First-principles data

With DFT (PBEsol), we obtain for Cu1 Hg2 In1 Se4 (space group I-4, No. 82) (+0.5% biaxial strain in the (001) plane) (remark: without LO-TO splitting) a highest Γ-point phonon frequency of 208 1/cm.
Calculations on Ta2Nb3Ge (space group R-3m) with MACE-MPA-0 (machine-learned potential) (remark: without LO-TO splitting) yield a highest Γ-point phonon frequency of 267 1/cm.
Calculations on S4 Se1 Sn1 (space group P2/m, No. 10) (at 4 GPa) with optB88-vdW (remark: without LO-TO splitting) yield a highest Γ-point phonon frequency of 332 1/cm.
With r2SCAN meta-GGA, we obtain for β-CuCNS (space group P6_3mc, No. 186) (-1% biaxial strain in the (10-10) plane) (remark: without LO-TO splitting) a highest Γ-point phonon frequency of 2219 1/cm. Measurements on unstrained CuCNS (3-layer polytype, R3m) find a highest zone-centre phonon of 2173 cm⁻¹ (powder, Raman).
With PET-OMat-S (machine-learned potential), we obtain for hexagonal Mn3Ge (space group P63/mmc) (+2.4% biaxial strain in the (11-20) plane, other dimensions held) (remark: without LO-TO splitting) a highest Γ-point phonon frequency of 285 1/cm.
Calculations on Ag1 S1 Se1 Y1 (space group R-3m, No. 166) with DFT (PBEsol) (remark: without LO-TO splitting) yield a highest Γ-point phonon frequency of 297 1/cm.
With DFT (PBEsol), we obtain for Cd1 P1 Pt5 (space group P4/mmm, No. 123) (remark: without LO-TO splitting) a highest Γ-point phonon frequency of 338 1/cm.
With rev-vdW-DF2, we obtain for Br4 Hg1 Pb2 (space group C2/m, No. 12) (remark: without LO-TO splitting) a highest Γ-point phonon frequency of 122 1/cm.
With r2SCAN meta-GGA, we obtain for Ge1 Mg1 Rb2 Te4 (space group I-42m, No. 121) (+0.8% biaxial strain in the (100) plane) (remark: without LO-TO splitting) a highest Γ-point phonon frequency of 262 1/cm.
With MACE-MPA-0 (machine-learned potential), we obtain for Cd3Zn3S2Te4 (space group P3m1) (remark: without LO-TO splitting) a highest Γ-point phonon frequency of 266 1/cm.
Calculations on ZnS (space group R3m) (on the lattice of ZnSe) with r2SCAN meta-GGA (remark: without LO-TO splitting) yield a highest Γ-point phonon frequency of 288 1/cm. As measured, unstrained ZnS (F-43m) has a highest zone-centre phonon of 277 cm⁻¹ (Raman scattering at room temperature).
With MACE-MPA-0+D3(BJ) (machine-learned potential), we obtain for Be2Mg2SeTe3 (space group P-4m2) (remark: without LO-TO splitting) a highest Γ-point phonon frequency of 485 1/cm.
Calculations on hafnon (hafnium orthosilicate) (+1.5% uniaxial strain along [001], other dimensions held) with r2SCAN meta-GGA (remark: without LO-TO splitting) yield a highest Γ-point phonon frequency of 1000 1/cm. In the lab, unstrained HfSiO4 (I41/amd) shows a highest zone-centre phonon of 1022 cm⁻¹ (powder, Raman spectroscopy).
With r2SCAN meta-GGA, we obtain for CsAu2F3 (space group Immm) (remark: without LO-TO splitting) a highest Γ-point phonon frequency of 506 1/cm.
Calculations on Ba1 Pt3 (space group R-3m, No. 166) (-1.5% uniaxial strain along [11-20]) with DFT (PBEsol) (remark: without LO-TO splitting) yield a highest Γ-point phonon frequency of 183 1/cm.
Calculations on Lu (space group P63/mmc) (+3% biaxial strain in the (11-20) plane) with HSE12 (remark: without LO-TO splitting) yield a highest Γ-point phonon frequency of 110 1/cm.
With DFT (PBEsol), we obtain for As1 Ba1 Lu1 O6 Sr1 (space group F-43m, No. 216) (remark: without LO-TO splitting) a highest Γ-point phonon frequency of 759 1/cm.
With r2SCAN meta-GGA, we obtain for Ag2 I4 In1 Na1 (space group P2/m, No. 10) (remark: without LO-TO splitting) a highest Γ-point phonon frequency of 120 1/cm.
Calculations on boron iodide (space group P6_3/m, No. 176) (at 4 GPa) with PET-OMat-S+D3(BJ) (machine-learned potential) (remark: without LO-TO splitting) yield a highest Γ-point phonon frequency of 697 1/cm.
With DFT (PBEsol), we obtain for Cu2 S1 Se3 Si1 Zn1 (space group Cm, No. 8) (+1.6% biaxial strain in the (001) plane) (remark: without LO-TO splitting) a highest Γ-point phonon frequency of 440 1/cm.
With PET-OMAD-S (machine-learned potential), we obtain for NbPt (space group P4/nmm) (remark: without LO-TO splitting) a highest Γ-point phonon frequency of 245 1/cm.
With PET-OMAD-S (machine-learned potential), we obtain for Bi1 In2 S3 Se1 Y1 (space group Pm, No. 6) (remark: without LO-TO splitting) a highest Γ-point phonon frequency of 240 1/cm.
Calculations on wurtzite magnesium selenide (space group P6_3mc, No. 186) with PBEsol+D3(BJ) (remark: without LO-TO splitting) yield a highest Γ-point phonon frequency of 301 1/cm.
Calculations on Au1 Ni4 Sc1 (space group F-43m, No. 216) (+3.6% uniaxial strain along [111]) with DFT (PBEsol) (remark: without LO-TO splitting) yield a highest Γ-point phonon frequency of 364 1/cm.
With DFT (PBEsol), we obtain for Pt7Au (space group Fm-3m) (remark: without LO-TO splitting) a highest Γ-point phonon frequency of 200 1/cm.
Calculations on akimotoite (MgSiO3) (space group R-3) with DFT (PBEsol) (remark: without LO-TO splitting) yield a highest Γ-point phonon frequency of 773 1/cm. Experiment gives MgSiO3 (R-3) a highest zone-centre phonon of 802 cm⁻¹ (powder, 293 K, Raman spectroscopy).
With PET-MAD-S 1.6 (machine-learned potential), we obtain for Mg6 O7 Zn1 (space group R-3m, No. 166) (remark: without LO-TO splitting) a highest Γ-point phonon frequency of 717 1/cm.
With HISS, we obtain for Cs1 F6 Ge1 Li1 (space group P312, No. 149) (-1.5% biaxial strain in the (0001) plane) (remark: without LO-TO splitting) a highest Γ-point phonon frequency of 641 1/cm.
Calculations on Cd4 Hg2 S3 Se2 Te1 (space group C2, No. 5) (at 4 GPa) with Stillinger-Weber (force field) (remark: without LO-TO splitting) yield a highest Γ-point phonon frequency of 376 1/cm.
Calculations on C4 Hf3 Ti1 (space group I4/mmm, No. 139) with PET-OMat-S (machine-learned potential) (remark: without LO-TO splitting) yield a highest Γ-point phonon frequency of 656 1/cm.
Calculations on Mg5 S1 Se4 (space group I4/mmm, No. 139) (+1.5% biaxial strain in the (001) plane) with r2SCAN meta-GGA (remark: without LO-TO splitting) yield a highest Γ-point phonon frequency of 336 1/cm.
With HSE06 hybrid DFT, we obtain for F6 S1 Sr1 (space group C2/m, No. 12) (remark: without LO-TO splitting) a highest Γ-point phonon frequency of 594 1/cm.